Simulation summary

| compound | space group | case | lab value | method | remark | result |
|---|---|---|---|---|---|---|
| Ca5Mg4Y | P4/mmm | (110) surface, 10.9 Å thin film | - | PET-OMat-S (machine-learned potential) | - | surface energy 0.5 J/m2 |
| ScCoH3 | Cmcm | - | - | LDA | - | calculated band gap 0.0 eV |
| CsNa2Bi | Fm-3m | - | - | r²SCAN | - | calculated band gap 0.6 eV |
| cubic Pt3Al | - | Ti dopant on a Pt site, x_Ti = 8.33% | - | MS-PBEl | - | density of states within about 0.4 eV of the Fermi level 0.363 states/eV per atom |
| InTe | C2/m | neutral Te vacancy (site 2 of 3), 36-atom cell, In-rich | - | rVV10 | - | formation energy 1.2 eV |
| Pt7Cu4 | P-1 | (010) surface, 9.2 Å thin film | - | MEAM (force field) | - | surface energy 1.9 J/m2 |
| Pt2Al | Pnma | - | - | LDA | - | density of states within about 0.4 eV of the Fermi level 0.361 states/eV per atom |
| Li5AgI6 | P31m | - | - | PBEsol | - | hole mass (harmonic mean over directions) 0.987 m_e; shear modulus (Hill average) 4.80 GPa; Young's modulus (Hill average) 13.20 GPa; highest zone-centre vibration of the computed cell 311.1 cm⁻¹; energy of mixing from AgI and LiI in the P63mc structure 0.743 meV/atom; Poisson's ratio (Hill average) 0.375 |
| cinnabar HgTe | - | - | HgTe (F-43m): band gap 0 eV (a semimetal, at an unstated temperature) | MS0 | - | calculated widest gap near the Fermi level 0.369 eV; calculated gap between filled and empty levels 0.369 eV |
| Nb3Mo | Fm-3m | neutral Nb vacancy (next to 8 Nb), 32-atom cell, Mo-rich | - | MS-B86bl | doubtful: it includes the strain energy of another functional's geometry | formation energy 2.5 eV |
| Pt2Pd7 | P-62m | neutral Pt-on-Pd antisite (11-fold site), cell size N_atoms = 27 | - | r²SCAN | - | density of states within about 0.4 eV of the Fermi level 1.653 states/eV per atom |
| RbAu2PSe4 | I222 | - | - | PET-OMAD-S (machine-learned potential) | - | bulk modulus 19 GPa |
| ordered Mg0.25Hg0.25Zn0.5Te0.5Se0.5 | C2 | - | - | rMGGAC | - | calculated band gap 2.2 eV |
| SrAu2Ag2 | I4/mmm | Cu substituting for Ag, 1 in 10 | - | PBEsol | - | density of states within about 0.4 eV of the Fermi level 0.342 states/eV per atom |
| YPdGa2 | Cmcm | (010) surface, 10.0 Å thin film | - | r²SCAN | - | work function 3.3 eV |
| Y2C electride | R-3m | - | - | r²SCAN | - | mean Fermi velocity 2.291 10⁵ m/s |
| Cu2HgSnTe4 | I-42m | - | - | SevenNet-l3i5 (machine-learned potential) | - | formation energy -0.2 eV/atom |
| WRuCo2 | P4/mmm | neutral B interstitial defect, cell size N_atoms = 32 | - | r²SCAN | - | largest shift of a host atom 0.132 Å |
| Mg2NbPd3 | P4/mmm | - | - | PBEsol | - | bulk modulus 132 GPa |
| ordered BiSbS0.5Te2.5 | P2/m | - | - | HSE06+D3 | - | mean spacing of the layers 10.18 Å |
| ScSb3Se4Te2 | - | Cd dopant on a Sb site (site 3 of 3) in a sheet, 1 in every 6 substituted | - | r²SCAN | doubtful | work function 6.1 eV |
| LaNiO3 | Imma | neutral Li interstitial defect, cell size N_atoms = 40 | - | PBEsol+DMFT | - | largest lasting moment of a d shell in the paramagnet 0.912 μB; largest instantaneous moment of a d shell 1.465 μB |
| MnB2 | P6/mmm | Ga dopant on a B site, 1 in every 16 substituted | - | PET-OMat-S (machine-learned potential) | - | substitution energy 3.4 eV |
| Au3Ag2Zn2 | C2/m | (001) surface, 18.9 Å film | - | r²SCAN | - | mean distance to the nearest neighbour 2.683 Å; distance between the film's outermost nuclei 17.65 Å; shortest distance between two atoms 2.588 Å |
| Y2NbIr4Si3 | P-4m2 | As substituting for Si (5-fold site), 1 in 12 | - | r²SCAN | - | substitution energy 0.8 eV |
| Zr5ZnSb3 | P6_3/mcm | - | - | v2-sregTM | - | density of states within about 0.4 eV of the Fermi level 0.521 states/eV per atom |
| ordered WSe0.5Te1.5 | P-3m1 | - | - | rVV10 | - | calculated widest gap near the Fermi level 0.399 eV; calculated gap between filled and empty levels 0.399 eV |
| Nb3TiC2Sn2 | P3m1 | Al dopant on a Sn site (next to 6 Nb and 6 Sn), 1 in every 8 substituted | - | rev-vdW-DF2 | - | density of states within about 0.4 eV of the Fermi level 0.525 states/eV per atom |
| ordered Ga0.8Al0.2As | I-4 | Sn dopant on an Al site, 1 in every 4 substituted | Ga0.8Al0.2As (alloy, F-43m): band gap 1.76 eV (film, low temperature, -400 mV bias, photocurrent onset) | r²SCAN+D3(BJ) | - | calculated widest gap near the Fermi level 1.021 eV; calculated gap between filled and empty levels 0.000 eV |
| fergusonite LaNbO4 | - | Ga dopant on a Nb site, 1 in every 4 substituted | - | r²SCAN+rVV10 | - | net spin moment of the cell 2 μB; largest spin moment on one atom 0.690 μB |
| Zr5NiSb3 | P6_3/mcm | Zn dopant on a Ni site, 1 in every 4 substituted | - | r²SCAN | - | lattice constant a 8.614 Å; lattice constant c 5.811 Å; mean distance from the doped site to its 8 nearest neighbours 2.777 Å; change in volume per atom 0.445 % |
| In2AlN3 | R3 | neutral Al monovacancy (site 2 of 2), cell size N_atoms = 24 | - | PBEsol | doubtful: the moment doesn't fit the electron count, so bands are partly filled on this k-mesh | net spin moment of the cell 2.857 μB; largest spin moment on one atom 0.547 μB |